Computed values

GaCoRuV [P4mm] was studied in HSE06, where its elastic constant C13 equals 127.3 GPa, its elastic constant C33 equals 268.8 GPa, its elastic constant C44 equals 99.63 GPa, its largest spin moment on one atom equals 1.695 μB, its Poisson's ratio (Hill average) equals 0.277 and its longitudinal speed of sound in a polycrystal equals 5.926 km/s.
ZrSn2Se5Te [P3m1] was studied in r2SCAN+rVV10, where its density equals 5.775 g/cm³, its mean distance to the nearest neighbour equals 2.739 Å, its lattice constant a equals 3.853 Å, its lattice constant c equals 19.03 Å and its mean distance from the Sn site to its 6 nearest neighbours equals 2.770 Å.
NbCa2O4 [I4/mmm] was studied in HSE06, where its lowest optical phonon at the zone centre (negative if imaginary) equals -46.87 cm⁻¹.
HfCuSiAs [P4/nmm] was studied in SOGGA, where its energy of formation equals -0.65 eV per atom.
Within rVV10, C4H9NO4Se [Pc] (at 2 GPa) is found to have a mean electron mass of 1.94 electron masses.
Mo2Zr5 [I4/mmm] (lattice fixed to that of Nb5Mo2) was studied in r2SCAN+rVV10, where its density of states within about 0.2 eV of the Fermi level equals 1.273 states/eV per atom.
RbO3I [R3m] was studied in HSE06, where its theoretical band gap equals 3.93 eV. When it is measured, the band gap is 4.0 eV (powder).
Within HSE06, AlB2-type NbB2 [P6/mmm] is found to have a density of states within about 0.2 eV of the Fermi level of 0.269 states/eV per atom and a mean Fermi velocity of 10.46 10⁵ m/s.
Zr3HfSb2P2 [P3m1] (-1% biaxial strain parallel to (10-10)) was studied in PBEsol, where its volume equals 20.2 Å³ per atom.
Within DD-PBE0, CaK2Cl4 [I4/mmm] (lattice fixed to that of K2CaBr4) is found to have a theoretical smallest direct gap of 8.037 eV.
Within BEEF-vdW, RuLaNa2O6 [Fm-3m] is found to have an energy of formation of -1.66 eV per atom.
AlPt2 [P63/mmc] was studied in PBEsol, where its volume equals 14.6 Å³ per atom.